First-principles data

[PET-OMat-S (machine-learned potential)] rhombohedral zirconium ruthenium nitride ZrRuN2 (R-3m, rhombohedral): volume = 11 Å3/atom
[rev-vdW-DF2] tetragonal tin cadmium sulfide SnCdS2 (P4mm, tetragonal), at 0.5 GPa: volume = 24 Å3/atom
[GGA-PBE] trigonal As2 Ga1 In2 P1 (P3m1, trigonal): volume = 27 Å3/atom
[vdW-DF-cx] orthorhombic Br1 Lu1 S1 (Pmmn, orthorhombic): volume = 27 Å3/atom
[rev-vdW-DF2] orthorhombic Nb1 Re1 S2 Te2 (Pmn21, orthorhombic), +2.4% biaxial strain in the (001) plane: volume = 23 Å3/atom
[GGA-PBEsol] In3GaAl2Sb6 (Cm), +1.2% uniaxial strain along [100]: volume = 32 Å3/atom
[PBE+U] rhombohedral Gd-Pm-Al compound GdPm4Al15 (R-3m, rhombohedral): volume = 20 Å3/atom
[r²SCAN] hexagonal W-Mo-Co compound WMoCo6 (P-6m2, hexagonal), at 5 GPa (remark: doubtful): volume = 11 Å3/atom
[r2SCAN+SOC] antifluorite Mg2Pb, at 1.5 GPa: volume = 25 Å3/atom; vs measured: Mg2Pb (Fm-3m) at ambient pressure: volume = 26.62 Å³/atom (diffraction)
[PET-OMat-S+D3(BJ) (machine-learned potential)] orthorhombic yttrium tantalum oxide Y3TaO7 (Cmcm, orthorhombic), at 16 GPa: volume = 12 Å3/atom; vs measured: Y3TaO7 (C2221) at ambient pressure: volume = 13.17 Å³/atom (diffraction)
[BLYP+D3] 2H-GaP, -2.4% uniaxial strain along [0001]: volume = 21 Å3/atom; vs measured: unstrained GaP (F-43m): volume = 20.24 Å³/atom (diffraction)
[GGA-PBE] monoclinic indium gold oxide InAu7O4 (C2/m, monoclinic), +1% biaxial strain in the (100) plane: volume = 20 Å3/atom
[GGA-PBE] trigonal lanthanum yttrium oxide La5YO9 (P3m1, trigonal), -0.75% biaxial strain in the (11-20) plane: volume = 16 Å3/atom
[rev-vdW-DF2] monoclinic iron chloride FeCl2 (C2/m, monoclinic) (remark: not the ground state): volume = 21 Å3/atom; vs measured: FeCl2 (R-3m): volume = 21.91 Å³/atom (diffraction)
[PET-OMat-S+D3(BJ) (machine-learned potential)] tetragonal Ti-Ru-Ir-Al compound TiRuIrAl (P4mm, tetragonal), at 6 GPa: volume = 13 Å3/atom
[GGA-PBEsol] triclinic lithium tungsten oxide Li2W2O7 (P-1, triclinic), -2% biaxial strain in the (001) plane: volume = 12 Å3/atom; vs measured: unstrained Li2W2O7 (P-1): volume = 12.26 Å³/atom (diffraction)
[SevenNet-0 (machine-learned potential)] cubic barium aluminum niobium oxide Ba2AlNbO6 (Fm-3m, cubic): volume = 13 Å3/atom
[rev-vdW-DF2] trigonal cadmium zinc telluride CdZnTe2 (P3m1, trigonal), -1% uniaxial strain along [11-20]: volume = 33 Å3/atom
[GGA-PBE] monoclinic iridium platinum silicide IrPt7Si8 (Pm, monoclinic), -3% biaxial strain in the (100) plane: volume = 15 Å3/atom
[PET-OMat-S (machine-learned potential)] cubic BaTiO3 (Pm-3m, cubic), -2.4% uniaxial strain along [110]: volume = 13 Å3/atom; vs measured: unstrained BaTiO3 (Pm-3m): volume = 12.86 Å³/atom (diffraction)
[DFT-LDA] high quartz (SiO2): volume = 14 Å3/atom; vs measured: volume = 13.23 Å³/atom (diffraction)
[r2SCAN+D3(BJ)] hexagonal titanium rhenium sulfide TiReS4 (P-6m2, hexagonal): volume = 18 Å3/atom
[r²SCAN] SrAlSnH (P3m1): volume = 22 Å3/atom
[GGA-PBE] rhombohedral platinum cobalt oxide PtCoO2 (R-3m, rhombohedral), -1.5% biaxial strain in the (0001) plane: volume = 10 Å3/atom